{"formula": "ordered In0.5Ga0.5Se", "sg": "P-6m2", "case": "biaxially strained by +0.8% in the (0001) plane", "xc": "GLLB-SC", "orientationally averaged effective hole mass (harmonic average) [mₑ]": 0.285}
{"formula": "tiemannite (mercuric selenide)", "case": "ε_biax = +2.4% in the (001) plane, all other strains zero", "xc": "DFT-PBEsol", "remark": "without LO-TO splitting", "top zone-centre optical mode [cm-1]": 112, "experiment": "unstrained HgSe (F-43m): highest zone-centre phonon = 133 cm⁻¹ (90 K, Raman scattering)"}
{"formula": "In2O3", "sg": "P-3m1", "case": "on the lattice of Y2O3", "xc": "DFT-r2SCAN", "calculated band-gap energy [eV]": 0.25, "experiment": "unstrained In2O3 (cubic, Ia-3): band gap = 2.8 eV (direct)"}
{"formula": "LiNiO6Br", "sg": "P312", "xc": "revPBE", "electron effective mass [mₑ]": 1.74}
{"formula": "RbCdBr3", "sg": "P63mc", "xc": "DFT-r2SCAN", "mass density [g/cm3]": 4.290, "⟨d_NN⟩ [Å]": 2.989, "unit cell dimension a [Å]": 7.619, "length of lattice vector c [Å]": 6.740, "d_min(Cd–any atom) [Å]": 2.784, "experiment": "RbCdBr3 (NH4CdCl3 type, Pnma): density = 4.68 g/cm³"}
{"formula": "Rb2ThF6", "sg": "P-62m", "xc": "DFT-r2SCAN", "static dielectric constant κ": 7.7}
{"formula": "ZrSn3S6Te2", "sg": "Cm", "case": "+3.6% biaxial strain in the (001) plane", "xc": "WC+SOC", "density of states within about 0.4 eV of the Fermi energy [states/eV per atom]": 0.247}
{"formula": "InGaSSe", "sg": "P-6m2", "case": "at 2 GPa", "xc": "PBE+D3(BJ)", "calculated direct gap E_g,dir [eV]": 0.683}
{"formula": "LaTe2", "sg": "P63/mmc", "xc": "SevenNet-0 (machine-learned potential)", "remark": "doubtful: it includes the strain energy of another functional's geometry", "energy per atom referenced to the P4/nmm structure [meV atom⁻¹]": 242.8}
{"formula": "rock-salt zirconium mononitride", "sg": "Fm-3m", "xc": "rSCAN", "density of states within about 0.2 eV of the Fermi energy [states/eV per atom]": 0.323, "average electron speed at the Fermi level [10⁵ m/s]": 10.47}
{"formula": "β-brass (CuZn)", "sg": "Pm-3m", "xc": "DFT-PBEsol", "density of states within about 0.2 eV of the Fermi energy [states/eV per atom]": 0.245, "average electron speed at the Fermi level [10⁵ m/s]": 13.53}
{"formula": "Pb2MgMoO6", "sg": "I4/m", "case": "-3% biaxial strain in the (001) plane, other dimensions held", "xc": "HSE06@PBE", "calculated band-gap energy [eV]": 2.72}
{"formula": "ordered W0.5Mo0.5", "sg": "R-3m", "xc": "DFT-PBEsol", "mass density [g/cm3]": 14.56, "⟨d_NN⟩ [Å]": 2.699, "unit cell dimension a [Å]": 2.974, "length of lattice vector c [Å]": 12.50, "average distance from the W site to its 6 nearest neighbors [Å]": 2.699}
{"formula": "Ni4TiSiO8", "sg": "F-43m", "xc": "DFT-PBEsol", "Poisson's ratio (Hill)": 0.352, "longitudinal wave velocity of the polycrystalline aggregate [km s⁻¹]": 7.456, "polycrystalline shear wave velocity [km s⁻¹]": 3.563, "Debye temperature derived from elastic moduli [K]": 560.2, "orientationally averaged effective hole mass (harmonic average) [mₑ]": 1.644}
{"formula": "ordered ZnS0.75Se0.25", "sg": "P3m1", "xc": "SCAN", "remark": "doubtful: the cell isn't fully relaxed", "enthalpy of formation [eV/atom]": -0.90}
{"formula": "MnSiN2", "sg": "Pna21", "xc": "PET-OMat-S (machine-learned potential)", "mean atomic volume [Å³/atom]": 11.1, "experiment": "volume = 10.83 Å³/atom (diffraction)"}
{"formula": "Ge3As4", "sg": "P31c", "xc": "DFT-r2SCAN", "remark": "without LO-TO splitting", "top zone-centre optical mode [cm-1]": 274}
{"formula": "zinc metaphosphate (ZnP2O6)", "sg": "C2/c", "xc": "HSE06@PBE", "calculated direct gap E_g,dir [eV]": 6.671}
{"formula": "CsCl-type MgRh", "xc": "DFT-PBE", "density of states within about 0.2 eV of the Fermi energy [states/eV per atom]": 0.595, "average electron speed at the Fermi level [10⁵ m/s]": 6.196}
{"formula": "ferroelectric LN", "sg": "R3c", "case": "ε_[11-20] = -3%, uniaxial", "xc": "DFT-PBEsol", "calculated band-gap energy [eV]": 3.40, "experiment": "unstrained LiNbO3 (R3c): band gap = 4.0 eV (approximate value)"}
{"formula": "YGaBN3", "sg": "Cm", "xc": "DFT-PBEsol", "mean atomic volume [Å³/atom]": 10.9}
{"formula": "Sn3PtTe8", "sg": "C2/m", "xc": "r²SCAN+rVV10", "mean atomic volume [Å³/atom]": 29.3}
{"formula": "Al2CoCu", "sg": "P4/mmm", "xc": "DFT-PBEsol", "magnetic moment per atom [Bohr magnetons per atom]": 0.08}
{"formula": "θ-Al2Cu", "case": "pressurized to 3 GPa", "xc": "DFT-PBEsol", "dilatation ΔV/V [%]": -2.584}
{"formula": "Zn3TeO6", "sg": "R3", "case": "on the lattice of Ni3TeO6", "xc": "DFT-PBEsol", "calculated direct gap E_g,dir [eV]": 1.467}
{"formula": "tetragonal lead titanium oxide", "sg": "P4mm", "xc": "vdW-DF-cx", "mean atomic volume [Å³/atom]": 12.4, "experiment": "volume = 12.67 Å³/atom (158 K, diffraction)"}
{"formula": "In2PdSn", "sg": "P3m1", "xc": "DFT-PBE", "mass density [g/cm3]": 7.892, "⟨d_NN⟩ [Å]": 2.926, "unit cell dimension a [Å]": 3.432, "length of lattice vector c [Å]": 9.378, "average distance from the Pd site to its 6 nearest neighbors [Å]": 2.795}
{"formula": "Zn2HfSnO6", "sg": "R3", "xc": "HSE06@PBE", "calculated band-gap energy [eV]": 4.27}
{"formula": "Y3Sc2GaN6", "sg": "Cm", "xc": "DFT-PBEsol", "orientationally averaged effective hole mass (harmonic average) [mₑ]": 0.406}
{"formula": "L12 ScAl3", "sg": "Pm-3m", "xc": "SevenNet-l3i5 (machine-learned potential)", "Voigt–Reuss–Hill shear modulus [GPa]": 35.26, "Hill-averaged Young's modulus [GPa]": 92.76, "second-order elastic constant C11 [GPa]": 142.2, "second-order elastic constant C12 [GPa]": 54.41, "second-order elastic constant C44 [GPa]": 30.44, "Poisson's ratio (Hill)": 0.315, "experiment": "shear modulus = 68 GPa, Young's modulus = 166 GPa (295 K), Poisson's ratio = 0.201"}
{"formula": "HfSeS", "case": "sheet", "xc": "RPBE", "CBM depth below vacuum [eV]": 4.84}
{"formula": "ZnS", "sg": "P63/mmc", "xc": "DFT-PBEsol", "static dielectric constant κ": 80.2, "experiment": "ZnS (F-43m): static permittivity = 8.9 (300 K, oscillator fit to infrared reflectivity)"}